Calculated properties

DFT-PBEsol run on PbSi₅ (Fmm2), external pressure of 0.5 GPa finished: density of states within about 0.4 eV of the Fermi level = 0.136 states/eV per atom
DFT (r2SCAN) run on AgAu₅In₄Sb₄ (P-1), (100) plane strained biaxially by +1.5% finished: density of states within about 0.4 eV of the Fermi level = 0.372 states/eV per atom, energy relative to the unstrained cell = 3.159 meV/atom, mean in-plane stress, positive in tension = 1.344 GPa
hybrid DFT (HSE06) run on Pb₅SnZnSe₇ (R3m), uniaxial strain ∥ [0001]: +2% finished: theoretical smallest direct gap = 0.989 eV
HSE03 run on Ir₂Ga₅ (C2/c), uniaxial strain ∥ [010]: -1% finished: theoretical band gap = 0.00 eV
DFT-PBEsol run on SrCu₃Ge₄O₁₂ (Im-3), (001) plane strained biaxially by +1% finished: theoretical band gap = 0.72 eV
CHGNet 0.3.0 (machine-learned potential) run on Mn₂Ge (P6₃/mmc), under biaxial strain of +2.25% in the (0001) plane, other dimensions fixed finished: energy relative to the unstrained cell = 10.84 meV/atom, mean in-plane stress, positive in tension = 5.870 GPa
GW (G₀W₀@r2SCAN) run on ScNbO4 (C2/c) finished: theoretical band gap = 5.01 eV; vs experiment: ScNbO4 (monoclinic wolframite-type, P2/c): band gap 4.8 eV (powder, UV-vis diffuse reflectance)
MACE-MPA-0 (machine-learned potential) run on TiTe₃ (P4/mmm), constrained to the SnTe₃ lattice finished: bulk modulus = 29 GPa